Calculated properties

compound; space group; system; functional; result; observed
Mo2S2TeSe; R3m; (1,1) superlattice; PET-OMat-S+D3(BJ) (machine-learned potential); "second-order elastic constant C44 20.51 GPa; Hill-averaged Poisson ratio 0.240"; -
ZrNbCN; P4/nmm; (2,2) superlattice; MACE-MPA-0 (machine-learned potential); "second-order elastic constant C44 124.3 GPa; maximum zone-centre vibrational frequency of the computational cell 574.0 1/cm; Hill-averaged Poisson ratio 0.279; aggregate compressional wave velocity VP 8.135 km s⁻¹; transverse sound velocity vt of the polycrystalline aggregate 4.505 km s⁻¹; elastic-constant Debye temperature TD 656.1 K"; -
ZrMoN2; P-6m2; -; PET-MAD-S 1.6 (machine-learned potential); "second-order elastic constant C44 10.33 GPa; maximum zone-centre vibrational frequency of the computational cell 530.1 1/cm; Hill-averaged Poisson ratio 0.440"; -
CoPtCu2; P4mm; -; PET-OMat-S (machine-learned potential); "second-order elastic constant C44 104.4 GPa; maximum zone-centre vibrational frequency of the computational cell 248.5 1/cm; Hill-averaged Poisson ratio 0.311; aggregate compressional wave velocity VP 4.646 km s⁻¹; transverse sound velocity vt of the polycrystalline aggregate 2.435 km s⁻¹; elastic-constant Debye temperature TD 347.9 K"; -
CoPdNi; P3m1; -; EAM (force field); "second-order elastic constant C44 49.05 GPa; maximum zone-centre vibrational frequency of the computational cell 263.0 1/cm"; -
FeCo2Ni; P3m1; -; MEAM (force field); "second-order elastic constant C44 69.98 GPa; Hill-averaged Poisson ratio 0.321; aggregate compressional wave velocity VP 5.975 km s⁻¹; transverse sound velocity vt of the polycrystalline aggregate 3.067 km s⁻¹; elastic-constant Debye temperature TD 456.8 K"; -
CoNiP2; P-3m1; -; SevenNet-0 (machine-learned potential); "second-order elastic constant C44 45.58 GPa; maximum zone-centre vibrational frequency of the computational cell 388.9 1/cm; Hill-averaged Poisson ratio 0.416; aggregate compressional wave velocity VP 6.482 km s⁻¹; transverse sound velocity vt of the polycrystalline aggregate 2.453 km s⁻¹; elastic-constant Debye temperature TD 362.3 K"; -
Fe2Co4MnNi; P4/mmm; (1,1) superlattice; MACE-MPA-0 (machine-learned potential); "second-order elastic constant C44 117.1 GPa; Hill-averaged Poisson ratio 0.295; aggregate compressional wave velocity VP 5.223 km s⁻¹; transverse sound velocity vt of the polycrystalline aggregate 2.816 km s⁻¹; elastic-constant Debye temperature TD 418.3 K"; -
Cd2MnNiS4; P3m1; 1 + 1 superlattice; SevenNet-0 (machine-learned potential); "second-order elastic constant C44 9.07 GPa; Hill-averaged Poisson ratio 0.382; aggregate compressional wave velocity VP 3.949 km s⁻¹; transverse sound velocity vt of the polycrystalline aggregate 1.726 km s⁻¹; elastic-constant Debye temperature TD 206.6 K"; -
Co2AgPd; P-6m2; (1,1) superlattice; PET-OMat-S (machine-learned potential); "second-order elastic constant C44 44.07 GPa; Hill-averaged Poisson ratio 0.328; aggregate compressional wave velocity VP 4.686 km s⁻¹; transverse sound velocity vt of the polycrystalline aggregate 2.373 km s⁻¹; elastic-constant Debye temperature TD 328.9 K"; -
wurtzite aluminum arsenide; -; -; rev-vdW-DF2; second-order elastic constant C44 31.74 GPa; -
PdPtBiSn; P-6m2; (2,2) superlattice; PET-OMAD-S (machine-learned potential); second-order elastic constant C44 42.26 GPa; -
Al2Ga2SbAs3; P3m1; (2,2) superlattice; PET-MAD-S 1.6 (machine-learned potential); "second-order elastic constant C44 30.97 GPa; maximum zone-centre vibrational frequency of the computational cell 365.6 1/cm; Hill-averaged Poisson ratio 0.254; calculated Vickers hardness (empirical relation) 5.593 GPa; aggregate compressional wave velocity VP 4.936 km s⁻¹; transverse sound velocity vt of the polycrystalline aggregate 2.837 km s⁻¹"; -
HfSSe; P3m1; -; PET-MAD-S 1.6+D3(BJ) (machine-learned potential); second-order elastic constant C44 7.86 GPa; -
MgVAs2; P63/mmc; -; PET-OMat-S (machine-learned potential); "second-order elastic constant C44 54.41 GPa; Hill-averaged Poisson ratio 0.278; aggregate compressional wave velocity VP 4.938 km s⁻¹; transverse sound velocity vt of the polycrystalline aggregate 2.739 km s⁻¹; elastic-constant Debye temperature TD 346.5 K"; -
2H-tungsten diselenide; -; -; PBE+D3(BJ); "second-order elastic constant C44 23.45 GPa; Hill-averaged Poisson ratio 0.191"; WSe2 (2H, P63/mmc): C44 18.6 GPa (few layers, 300 K, Raman spectroscopy with linear chain analysis)